DFT-PBEsol predicts that tetragonal intermetallic IrRh₂Pt (I4/mmm, no. 139) has a bulk modulus of 319 GPa.

MACE-MPA-0 (machine-learned potential) predicts that cubic intermetallic HfNi₄Au (F4̄3m, no. 216) has a bulk modulus of 200 GPa.

DFT-PBEsol predicts that NiAs-type SnAu has a bulk modulus of 90 GPa.

DFT-PBEsol gives monoclinic strontium niobium sulfide SrNb₂S₆ (C2/m, no. 12) a bulk modulus of 39 GPa.

DFT-HSE06 predicts that hexagonal copper indium antimonide Cu₃InSb (P6̄m2, no. 187) has a bulk modulus of 77 GPa.

MACE-MPA-0 (machine-learned potential) gives trigonal lanthanum carbide La₃C₂ (P3̄m1, no. 164) a bulk modulus of 43 GPa.

PET-OMAD-S (machine-learned potential) gives tetragonal zinc phosphide ZnP₂ (I4₁22, no. 98) a bulk modulus of 62 GPa. Measurements on ZnP2 (P43212) find a bulk modulus of 62.91 GPa (listed as experimental).

PET-OMAD-S (machine-learned potential) gives tetragonal magnesium thallium antimonide MgTlSb (P4/nmm, no. 129) a bulk modulus of 31 GPa.